alpha-LaC<sub>2</sub>, (001) plane strained biaxially by +2.4% by r2SCAN+SOC -> density of states within about 0.2 eV of the Fermi energy 0.339 states/eV per atom, avg. Fermi velocity v<sub>F</sub> 7.335 10⁵ m/s, elastic strain energy 12.21 meV/atom, avg. in-plane stress (+ = tension) 4.464 GPa
δ′-NbN [P6<sub>3</sub>/mmc, hexagonal] by PBE -> density of states within about 0.2 eV of the Fermi energy 0.206 states/eV per atom, avg. Fermi velocity v<sub>F</sub> 4.485 10⁵ m/s
C2 Hf1 V1 W1 [R3m, rhombohedral] by r2SCAN -> density of states within about 0.2 eV of the Fermi energy 0.296 states/eV per atom, isotropic shear modulus μ (Hill approximation) 157.2 GPa, Young's modulus (Voigt–Reuss–Hill average) 390.0 GPa, C11 462.1 GPa, C12 114.4 GPa, C13 154.2 GPa
Nb1 Zn2 [Fd-3m, cubic], lattice parameters set to ZrZn<sub>2</sub> values by PBE -> density of states within about 0.2 eV of the Fermi energy 0.462 states/eV per atom
Cu1 Ni1 Sn1 [I4mm, tetragonal] by BLYP -> density of states within about 0.2 eV of the Fermi energy 0.424 states/eV per atom, avg. Fermi velocity v<sub>F</sub> 7.149 10⁵ m/s
Pt, (001) plane strained biaxially by +2.4% by r2SCAN -> density of states within about 0.2 eV of the Fermi energy 1.718 states/eV per atom, avg. Fermi velocity v<sub>F</sub> 4.327 10⁵ m/s, direction-averaged Drude plasma frequency 8.812 eV, Drude ħω_p (ab-plane component) 8.787 eV, bare c-axis plasma frequency ω<sub>p</sub>,c 8.860 eV, product of resistivity and electron mean free path, averaged over directions 3.760 10⁻¹⁶ Ω m²; vs expt.: unstrained Pt (Fm-3m): plasma energy 5.15 eV (Drude fit by eye to infrared optical constants), plasma energy 5.1 eV
As1 Au1 Zn1 [F-43m, cubic] by LAK -> density of states within about 0.2 eV of the Fermi energy 0.224 states/eV per atom, avg. Fermi velocity v<sub>F</sub> 7.764 10⁵ m/s
Hf1 N4 Ti2 Zr1 [I-4m2, tetragonal] by r2SCAN -> density of states within about 0.2 eV of the Fermi energy 0.389 states/eV per atom